Calculated properties

1. MgO2Zn [P-4m2], at 10 GPa: PBE+D3(BJ)-ATM volume 11.2 Å³/atom
2. Sc2Ge2Te5 [P-3m1], P-3m1 order with 0% unlike pairs: r2SCAN density of states within about 0.4 eV of the Fermi level 0.474 states/eV per atom
3. AsIn2Sb [P-4m2]: PET-OMat-S (machine-learned potential) bulk modulus 43 GPa
4. FeO8ScTa2 [Imm2], on the lattice of ScAlTa2O8: PBE (remark: doubtful) hole mass (harmonic mean over directions) 0.993 m_e
5. Sn2S3Se [Cm]: LDA theoretical band gap 0.51 eV
6. GaInN3Sc [Imm2], +2.4% biaxial strain in the (001) plane: PBEsol longest distance from Ga to its first shell of neighbours 2.003 Å, strain normal to the (001) plane -3.368 %
7. As5Bi3O12 [P1]: PBEsol+D3 mean electron mass 1.26 m_e
8. Al2GaN3 [P3m1]: r2SCAN static permittivity 8.5
9. ZrSn2PtS8 [C2/m]: HSEsol theoretical smallest direct gap 1.552 eV
10. MoSe2, 2D sheet, +1% uniaxial strain along a shortest lattice vector: PBE ionization energy 5.35 eV
11. CHf5N4 [R-3m], +1.5% biaxial strain in the (0001) plane: MACE-MPA-0 (machine-learned potential) energy relative to the unstrained cell 7.959 meV/atom, mean in-plane stress, positive in tension 7.082 GPa
12. Ca2O6RuTi [P4/mmm]: rVV10 (remark: doubtful) largest spin moment on one atom 0.384 μB
13. SeSn2Te [P4/mmm]: MACE-MPA-0 (machine-learned potential) (remark: without LO-TO splitting) top optical phonon 81 cm-1
14. MgSSeZn [R3m]: HSE06 theoretical band gap 1.46 eV
15. WSTe [R3m]: PET-OMat-S+D3(BJ) (machine-learned potential) lowest optical phonon at the zone centre (negative if imaginary) 159.1 cm⁻¹
16. WC-type MoP, -1% biaxial strain in the (0001) plane: PBE lattice constant a 3.211 Å, lattice constant c 3.216 Å, density 7.340 g/cm³, mean distance to the nearest neighbour 2.454 Å, shortest distance from Mo to its first shell of neighbours 2.454 Å, longest distance from Mo to its first shell of neighbours 2.454 Å; vs experimental value: unstrained MoP (WC type, P-6m2): a = 3.23, c = 3.2 Å; unstrained MoP (hexagonal, P-6m2): density 7.34 g/cm³ (298 K)
17. wurtzite ClLi: PBE0@PBE theoretical band gap 8.09 eV; vs experimental value: ClLi (Fm-3m): band gap 9.4 eV
18. O3SiZn [Cm]: PBEsol (remark: doubtful) hole mass (harmonic mean over directions) 1.446 m_e
19. CuNi2O3 [C2/m]: r2SCAN (remark: doubtful: it includes the strain energy of another functional's geometry) energy of formation -0.97 eV/atom
20. N3Ti2Zr [C2/c]: PET-OMat-S (machine-learned potential) transverse speed of sound in a polycrystal 4.670 km/s, elastic Debye temperature 706.0 K
21. CuNi3 [I4/mmm], +1.5% uniaxial strain along [110]: PBE volume 11.2 Å³/atom
22. Hg2SSe [P3m1], +1.2% biaxial strain in the (0001) plane: HSE06 theoretical band gap 0.00 eV
23. FeSe [Fm-3m]: r2SCAN+rVV10 (remark: not the ground state; doubtful) energy relative to the P4/nmm structure -19.04 meV/atom
24. O4SiTi [Cmmm]: PBE lowest optical phonon at the zone centre (negative if imaginary) 68.09 cm⁻¹
25. Si3Ge5 [Pmm2], +1.5% biaxial strain in the (100) plane, other dimensions held: PBEsol lowest optical phonon at the zone centre (negative if imaginary) 79.15 cm⁻¹
26. cubic ReO3 [Pm-3m]: r2SCAN (remark: without LO-TO splitting) top optical phonon 689 cm-1
27. Fe2Co3Ag3 [P4mm], +1.5% uniaxial strain along [001]: PBE net moment 1.28 μB/atom
28. B11 AgTi [P4/nmm]: EAM (force field) volume 17.7 Å³/atom; vs experimental value: AgTi (P4/mmm): volume 17.17 Å³/atom (diffraction)
29. AgAl4Mn2Ni [Pmmm]: LDA net moment 0.54 μB/atom
30. CCa3P2Ti [P-6m2], on the lattice of Ca3TiCAs2: PBE net moment 0.00 μB/atom
31. BiO4V [Cmmm]: LDA volume 12.6 Å³/atom; vs experimental value: BiO4V (Pbcn): volume 13.51 Å³/atom (diffraction)
32. AlB5N6 [P-62m]: LDA (remark: doubtful: it includes the strain energy of another functional's geometry) energy of formation -1.37 eV/atom